DFT (LDA) run on anatase TiO₂ supercell of 8 formula units with 1 Pb and 2 Ta substituting for Ti, lowest-energy configuration found, zero stress, space group P2, axes of the ideal anatase cell with a ≤ b (remark: not checked against measurements; one mode may be slightly unstable) finished: lattice parameter a = 3.751 Å, lattice parameter b = 3.751 Å, cell length c = 10.799 Å, volume per formula unit = 37.93 Å³, max(abs(α − 90°), abs(β − 90°), abs(γ − 90°)) = 2.0 deg
r2SCAN+rVV10 run on Pca2₁ Hf₀.₅Zr₀.₅O₂ with 3.12% Mg on cation sites, compensated by vacancies on 1.56% of O sites, unstressed, disorder represented by a single Zr₁₆Hf₁₅MgO₆₃ quasirandom cell (remark: not checked against measurements) finished: lattice parameter a = 5.241 Å, lattice constant b = 5.038 Å, c-axis length = 5.075 Å
DFT-r2SCAN run on wurtzite GaN with 16.7% Gd on the cation sublattice, (0001) film, 0% epitaxial strain, one Ga₄₀Gd₈N₄₈ SQS supercell (remark: not checked against measurements) finished: lattice parameter a = 3.298 Å, c-axis length = 5.280 Å
DFT (LDA) run on rock salt ZnO with Na on 25% of the cation sites and Ga on 25% of the cation sites, stress-free, one quasi-random Zn24Na12Ga12O48 cell (remark: not checked against measurements) finished: lattice parameter a = 4.253 Å
r2SCAN+rVV10 run on Pca2₁ HfO₂ with 3.12% Sr on cation sites, compensated by vacancies on 1.56% of O sites, (111) film, -3% epitaxial strain, one Hf₃₁SrO₆₃ SQS supercell (remark: not checked against measurements) finished: lattice parameter a = 5.176 Å, lattice constant b = 4.969 Å, c-axis length = 5.015 Å
DFT-PBEsol run on TiO₂ in the rutile structure with La on 2 of the Ti sites and 1 O site left vacant in 16 formula units, space group P1, lowest-energy configuration sampled, fully relaxed at zero pressure, a ≤ b in the parent rutile frame (remark: not checked against measurements; the rutile cell is partly reconstructed; the rutile cell can't hold a distortion that may lower it) finished: lattice parameter a = 4.669 Å, lattice parameter b = 4.728 Å, cell length c = 3.097 Å, volume per formula unit = 34.03 Å³, max(abs(α − 90°), abs(β − 90°), abs(γ − 90°)) = 5.1 deg
DFT-r2SCAN run on halite-type Ga₀.₇₅Sc₀.₂₅N with indium replacing 2.08% of the host cations, unstressed, disorder represented by a single Ga₃₅Sc₁₂InN₄₈ quasirandom cell (remark: not checked against measurements) finished: lattice parameter a = 4.309 Å
DFT-PBEsol run on Cu₂Sc (space group I4/mmm) finished: lattice parameter a = 3.251 Å, unit cell dimension c = 8.246 Å
r2SCAN+rVV10 run on In/Nb co-substituted Pca2₁ HfO₂ (In on 12.5% of cation sites, Nb on 12.5% of cation sites), unstressed, disorder represented by a single Hf₂₄In₄Nb₄O₆₄ quasirandom cell (remark: not checked against measurements) finished: lattice parameter a = 5.238 Å, lattice constant b = 5.008 Å, c-axis length = 5.048 Å
DFT-r2SCAN run on Al₅Ni₂Zr (space group I4/mmm) finished: lattice parameter a = 3.9973 Å, unit cell dimension c = 14.4872 Å [lab value: a = 4.01 Å (tetragonal)]
DFT-PBEsol run on w-AlN:(Be,O) with Be substituting 4.17% of cations and O substituting 4.17% of anions, unstressed, disorder represented by a single Al₄₆Be₂N₄₆O₂ quasirandom cell (remark: not checked against measurements) finished: lattice parameter a = 3.106 Å, c-axis length = 4.960 Å
DFT-PBEsol run on r-TiO₂ (rutile phase), (001) film, in-plane lattice parameters shifted 50% of the way to those of IrO₂, space group P42/mnm, axes a ≤ b as in the ideal rutile cell (remark: not checked against measurements) finished: lattice parameter a = 4.533 Å, lattice parameter b = 4.533 Å, cell length c = 2.965 Å, volume per formula unit = 30.46 Å³
DFT (LDA) run on GaN:Mg,Hf (16.7 and 16.7 cat%, respectively), layered hexagonal structure with the layers fixed flat, unstressed, disorder represented by a single Ga₃₂Mg₈Hf₈N₄₈ quasirandom cell (remark: not checked against measurements) finished: lattice parameter a = 3.404 Å, c-axis length = 4.531 Å
DFT-PBEsol run on GaN, layered hexagonal, buckling suppressed by constraint, Sc dopant on 16.7% of cation sites, εxx = εyy = +3% referred to the wurtzite phase's (0001) plane, one SQS realization, Ga₄₀Sc₈N₄₈ (remark: not checked against measurements) finished: lattice parameter a = 3.335 Å, c-axis length = 4.703 Å
DFT-PBEsol run on Pca2₁ ZrO₂ with 3.12% Mg on cation sites, compensated by vacancies on 1.56% of O sites, (111) film, 0% epitaxial strain, one Zr₃₁MgO₆₃ SQS supercell (remark: not checked against measurements) finished: lattice parameter a = 5.250 Å, lattice constant b = 5.054 Å, c-axis length = 5.079 Å
r2SCAN+rVV10 run on a (100) superlattice of rutile TiO2 and ZrO2, 2 and 1 cation planes in turn, stress-free, space group Pnn2, the ideal rutile cell's axes (remark: not checked against measurements; the rutile cell can't hold a distortion that may lower it) finished: lattice parameter a = 4.671 Å, lattice parameter b = 4.666 Å, cell length c = 3.089 Å, volume per formula unit = 33.67 Å³
DFT-r2SCAN run on random wurtzite Ga0.833In0.167N alloy finished: lattice parameter a = 3.243 Å, lattice constant c = 5.272 Å, average Ga-N bond length, d_avg = 1.958 Å, average In-N bond length, d_avg = 2.124 Å
r2SCAN+rVV10 run on perovskite-phase SrTiO₃, I4cm phase in a (001) film epitaxially constrained to the CaRuO₃ lattice, pseudocubic setting with a ≤ b (remark: not checked against measurements) finished: lattice parameter a = 3.816 Å, lattice parameter b = 3.816 Å, cell length c = 3.988 Å, volume per formula unit = 58.09 Å³, average cation–anion–cation bond angle between linked octahedra = 169.8 deg
RPBE run on FeB-type TiSi (space group Pnma) finished: lattice parameter a = 6.5873 Å, lattice parameter b = 3.6691 Å, unit cell dimension c = 5.0418 Å [lab value: a = 6.55, b = 3.64, c = 4.99 Å (published cell of synthetic TiSi, on the paper's own axes)]
r2SCAN+rVV10 run on wurtzite-type GaN with lithium substituted on 12.5% and hafnium on 25% of the cation sites, unstressed, disorder represented by a single Ga₃₀Hf₁₂Li₆N₄₈ quasirandom cell (remark: not checked against measurements) finished: lattice parameter a = 3.315 Å, c-axis length = 5.113 Å
RPBE run on L21 AlScNi₂ finished: lattice parameter a = 6.1165 Å [lab value: a = 5.99 Å (MnCu2Al type)]
r2SCAN+rVV10 run on zinc blende Al0.67Sc0.33N with Lu on 4.17% of the cation sites, stress-free, one quasi-random Al30Sc16Lu2N48 cell (remark: not checked against measurements) finished: lattice parameter a = 4.561 Å
DFT (LDA) run on r-TiO₂ (rutile phase), (111)-oriented film under +1% epitaxial strain, C2/c symmetry, axes of the ideal rutile cell, a ≤ b (remark: not checked against measurements; its symmetry isn't settled) finished: lattice parameter a = 4.584 Å, lattice parameter b = 4.584 Å, cell length c = 2.916 Å, volume per formula unit = 30.64 Å³, max(abs(α − 90°), abs(β − 90°), abs(γ − 90°)) = 0.7 deg
DFT (LDA) run on wurtzite-type GaN with zinc substituted on 33.3% and tantalum on 16.7% of the cation sites, unstressed, disorder represented by a single Ga₂₄Zn₁₆Ta₈N₄₈ quasirandom cell (remark: not checked against measurements) finished: lattice parameter a = 3.228 Å, c-axis length = 5.158 Å